formula; symmetry; experimental value; functional; remark; result
Br2HfN2Ti; Pmm2; -; r2SCAN+rVV10; -; volume 19.6 Å³/atom
α-Bi2O3; P21/c; -; DFT (r2SCAN); -; "electrons per atom (filled shells, Bi 6s) 1.7; band centre from the valence band top (filled shells, Bi 6s) -8.34 eV; electrons per atom (filled shells, Bi 6p) 1.4; band centre from the valence band top (filled shells, Bi 6p) -3.52 eV; electrons per atom (filled shells, O 2p) 5.0; band centre from the valence band top (filled shells, O 2p) -2.50 eV"
CuGe3La3; Imm2; -; DFT (r2SCAN); -; formation energy -0.83 eV/atom
ErNi2P2; I4/mmm; -; DFT (r2SCAN); -; "shear modulus 92.1 GPa; Young's modulus 233 GPa; Poisson ratio 0.26; density 8.43 g/cm³; hydrostatic bulk modulus 163 GPa; universal anisotropy index 0.32"
Au8Pd2Y; C2/m; -; DFT (r2SCAN); -; formation energy -0.32 eV/atom
AsLa8S3Se4; R-3m; -; r2SCAN+rVV10; -; states at the Fermi level 0.50 per eV per atom
Al2TaZr2; P4/mbm; -; DFT (r2SCAN); -; states at the Fermi level 0.74 per eV per atom
AlFe2Si; P4/mmm; -; DFT (r2SCAN); -; bulk modulus 238 GPa
Cl12LiV5; C2/m; -; r2SCAN+U+rVV10; -; formation energy -1.65 eV/atom
Al4OSi6Sr10; Immm; -; DFT (r2SCAN); metallic, and in good metals electrons carry most of the heat; "bulk over shear modulus 1.37; longitudinal sound speed 5.16 km/s; transverse sound speed 3.13 km/s; mean sound speed 3.46 km/s; Debye temperature 338 K; minimum lattice thermal conductivity 0.68 W/(m K)"
B2Fe4Hf; P42/mnm; -; DFT (r2SCAN); -; "field gradient Vzz (B) -0.33 ×10²¹ V/m²; field gradient's asymmetry (B) 0.97; quadrupole coupling size (B) 0.324 MHz; highest NQR line (B) 0.186 MHz"
Pb3Pu5; I4/mcm; -; DFT (r2SCAN); -; "magnetisation 1.45 T; spin polarisation at Fermi level 97 %"
F6NiSn; R-3; volume 13.18 Å³/atom (diffraction); r2SCAN+U; -; volume 12.9 Å³/atom
AsFe2P; Pmc21; -; DFT (r2SCAN); -; "nearest neighbours (Fe–P) 2.23 Å; nearest neighbours (Fe–As) 2.33 Å"
BePd6Sb2; P-62m; -; DFT (r2SCAN); -; "states at the Fermi level per eV per atom of its element (Pd 4d) 0.17; states at the Fermi level per eV per atom of its element (Sb 5s) 0.070; states at the Fermi level per eV per atom of its element (Sb 5p) 0.32"
SrCa2SnBr8; P2/m; -; r2SCAN+rVV10; -; "mean Bader basin volume (Sr) 19.4 Å³; mean Bader basin volume (Ca) 14.0 Å³; mean Bader basin volume (Sn) 23.4 Å³; mean Bader basin volume (Br) 41.5 Å³"